First-principles data

According to r2SCAN+rVV10, Cs5Au2OI (space group Immm) has a calculated SOC-corrected minimum direct gap of 1.09 eV.
At the r2SCAN+rVV10 level, ThTlBr5 (space group Immm) shows a calculated SOC-corrected minimum direct gap of 3.64 eV.
At the r2SCAN+rVV10 level, IrBiI6 (space group C2) shows a calculated SOC-corrected minimum direct gap of 1.24 eV.
According to r2SCAN+rVV10, HgRbICl2 (space group Pmmn) has a calculated SOC-corrected minimum direct gap of 2.46 eV.
According to r2SCAN+rVV10, PaRbOS2 (space group P2_1/m) has a calculated SOC-corrected minimum direct gap of 2.45 eV.
At the r²SCAN level, Li2RaP2 (space group I4/mmm) shows a calculated SOC-corrected minimum direct gap of 0.67 eV.
According to r2SCAN+rVV10, C8H12Cl4N4Sn (space group P2_1/c) has a calculated SOC-corrected minimum direct gap of 4.30 eV.
According to r2SCAN+rVV10, CuLaRaS3 (space group Cmcm) has a calculated SOC-corrected minimum direct gap of 1.78 eV.
According to r2SCAN+rVV10, SbBrO2F6 (space group P2/c) has a calculated SOC-corrected minimum direct gap of 2.53 eV.
At the r²SCAN level, UAcN3 (space group Pm-3m) shows a calculated SOC-corrected minimum direct gap of 0.86 eV.
According to r2SCAN+rVV10, LiHgSBr (space group Pmma) has a calculated SOC-corrected minimum direct gap of 3.01 eV.
At the r2SCAN+rVV10 level, HfH2P2O6 (space group P-3) shows a calculated SOC-corrected minimum direct gap of 5.73 eV.
At the r2SCAN+rVV10 level, RbAs4O6I (space group P6/mmm) shows a calculated SOC-corrected minimum direct gap of 3.49 eV.
According to r²SCAN, Au2Rb3I (space group I4/mmm) has a calculated SOC-corrected minimum direct gap of 3.00 eV.
At the r2SCAN+rVV10 level, Sc2SrTe4 (space group Cmcm) shows a calculated SOC-corrected minimum direct gap of 0.60 eV.
According to r²SCAN, Ba3PbV4O14 (space group P-1) has a calculated SOC-corrected minimum direct gap of 3.35 eV.
At the r²SCAN level, Pt2CdK2O6 (space group C2/m) shows a calculated SOC-corrected minimum direct gap of 2.08 eV.
At the r2SCAN+rVV10 level, MgSr2Sb2 (space group Cmc2_1) shows a calculated SOC-corrected minimum direct gap of 1.29 eV.
At the r2SCAN+rVV10 level, CuC8H16S4I (space group I4) shows a calculated SOC-corrected minimum direct gap of 2.65 eV.
At the r²SCAN level, FeAcNaH6 (space group P3m1) shows a calculated SOC-corrected minimum direct gap of 1.23 eV.
At the r²SCAN level, K2Ac2Hf3O10 (space group I4/mmm) shows a calculated SOC-corrected minimum direct gap of 4.26 eV.
At the r²SCAN level, BiCuOS (space group C2221) shows a calculated SOC-corrected minimum direct gap of 1.00 eV. In experiments on BiCuOS (P4/nmm), the band gap is 1.07 eV (powder, infrared diffuse reflectance).
At the r²SCAN level, TiMgTeO6 (space group P-31c) shows a calculated SOC-corrected minimum direct gap of 3.05 eV.
At the r²SCAN level, PaLaGe2O8 (space group I-4m2) shows a calculated SOC-corrected minimum direct gap of 3.05 eV.
According to r2SCAN+rVV10, VCuK2Te4 (space group Fddd) has a calculated SOC-corrected minimum direct gap of 0.82 eV.
According to r2SCAN+rVV10, CePbTl2S4 (space group P2/m) has a calculated SOC-corrected minimum direct gap of 0.22 eV.
At the r²SCAN level, PbHg2O6S (space group P-1) shows a calculated SOC-corrected minimum direct gap of 2.88 eV.
At the r2SCAN+rVV10 level, RbBiSe2 (space group R-3m) shows a calculated SOC-corrected minimum direct gap of 1.24 eV.
At the r²SCAN level, YTaRh2Sb2 (space group Pmn21) shows a calculated SOC-corrected minimum direct gap of 1.11 eV.
According to r²SCAN, InPd2Ti2Sb (space group I-42d) has a calculated SOC-corrected minimum direct gap of 0.52 eV.
At the r2SCAN+rVV10 level, NH4TlCl4 (space group I4_1/a) shows a calculated SOC-corrected minimum direct gap of 2.78 eV.
At the r2SCAN+rVV10 level, HgAsP (space group P3m1) shows a calculated SOC-corrected minimum direct gap of 1.06 eV.